First-principles data

As measured, PbSe (Fm-3m) has a = 6.12 Å (rock-salt, 300 K). According to optB88-vdW, rock-salt lead selenide in #225 has a length of lattice vector a of 6.202 Å.
According to LDA, cobalt monophosphide in #62 has a total magnetic moment per atom of 0.00 Bohr magnetons per atom.
In experiments on ZrFe2 (Fd-3m), the shear modulus is 75.6 GPa (C15 Laves, polycrystal, corrected for porosity, ultrasonic pulse-echo), the Young's modulus is 186 GPa (polycrystal, sound velocities) and the Poisson's ratio is 0.26 (polycrystal, derived from the sound-velocity E and G of Okada et al.). At the vdW-DF3-opt2 level, MgCu2-type ZrFe₂ shows a modulus of elasticity in shear (isotropic) of 68.1 GPa, an aggregate Young's modulus of 180 GPa, an isotropic transverse contraction ratio of 0.320, a C11 of 236 GPa, a C12 of 131 GPa and a C13 of 131 GPa.
In the lab, ZnO (P63mc) shows a static permittivity of 8.8 (longitudinal-mode transducer). According to HSE, zinc oxide has a low-frequency dielectric constant of 8.4.
At the revTPSS level, Re₄Si₇ in #8 shows a length of lattice vector a of 23.010 Å, a cell length b of 3.119 Å, a length of lattice vector c of 8.286 Å and a unit cell parameter beta of 92.51 °.
As measured, Y2O3 (Ia-3) has a longitudinal speed of sound of 6.88 km/s (at room temperature, by a pulse-echo method, on a polycrystal), a transverse speed of sound of 3.67 km/s (polycrystal, 99.99% dense, ultrasonic pulse-echo) and a Debye temperature of 460 K (approximate). At the GGA-PBEsol level, C-type yttria shows a longitudinal sound velocity of 6.77 km/s, a shear wave velocity of 3.55 km/s and a Debye temperature (ΘD) of 482 K.
According to revTPSS, alpha-PbAlO(BO₃) has a heat of formation of -2.33 eV atom⁻¹.
Experimentally, Ca3Al2Si3O12 (Ia-3d) has a longitudinal speed of sound of 9.33 km/s (from the bulk and shear moduli), a transverse speed of sound of 5.453 km/s (grossular garnet, 300 K, isotropic average from elastic moduli) and a Debye temperature of 819 K (298 K, from elastic constants). According to vdW-DF3-opt2, grossular (Ca₃Al₂Si₃O₁₂) has a longitudinal sound velocity of 9.16 km/s, a shear wave velocity of 5.36 km/s and a Debye temperature (ΘD) of 809 K.
As measured, LaRh (Cmcm) has a formation enthalpy of -113 kJ/mol (298 K, high temperature calorimetry). According to rev-vdW-DF2, LaRh in Cmcm has a heat of formation of -0.73 eV atom⁻¹.
Experimentally, BaMoO4 (I41/a) has a bulk modulus of 56 GPa (scheelite, high-pressure synchrotron powder X-ray diffraction). According to vdW-DF-cx, scheelite-type BaMoO4 in I41/a has a compression modulus of 63 GPa.
At the PBE+U level, Pb₂(VO)₃(SeO₃)₅ in #62 shows a heat of formation of -1.63 eV atom⁻¹.
When Cs2AgF4 (I4/mmm) is measured, the volume is 21.27 Å³/atom (diffraction). At the revPBE level, Cs₂AgF₄ in #64 shows an atomic volume of 24.8 A^3/atom.